Compound  Symmetry  Case  lab value  Method  V/N [Å3/atom]
W2SSe2Te  P3m1  +1.6% biaxial strain in the (0001) plane  -  HSE06+D3  21
InGaAl10N10As2  P1  +1% [100] uniaxial strain  -  r²SCAN  13
Rh2AgGe  Fm-3m  -  -  BLYP  16
ZrSnSe2S2  P-4  -  -  GGA-PBEsol  29
ScSbTe3  Cmc21  -  -  r²SCAN+D3(BJ)  32
Fe5Co2Ni  Cmm2  -1% uniaxial strain along [100]  -  EAM (force field)  11
Ba2Ca2Ag4BiSb3  Cm  -  -  GGA-PBEsol  27
Cs2LiYI6  Fm-3m  -1% [110] uniaxial strain  -  GGA-PBEsol  41
Cd4SSe2Te  P4/mmm  3 GPa  -  r²SCAN  23
Ba2Bi2O7  C2/m  -  -  GGA-PBEsol  21
karrooite (magnesium dititanate)  Cmcm  +0.8% (010) biaxial strain  unstrained MgTi2O5 (Cmcm): volume 11.37 Å³/atom (diffraction)  rigid-ion Morse (force field)  12
Ti3Te4  R-3  +2% (0001) biaxial strain  -  r²SCAN  29
Ba2AuCuAs2  P-6m2  6 GPa  -  r²SCAN  24
LaHgSbS  R-3m  -3.6% (0001) biaxial strain  -  r²SCAN  28
Sr3Fe2PbO9  P-3m1  -  -  PET-OMat-S (machine-learned potential)  13
CsCl-type TiCo  -  -  -  GGA-PBEsol  13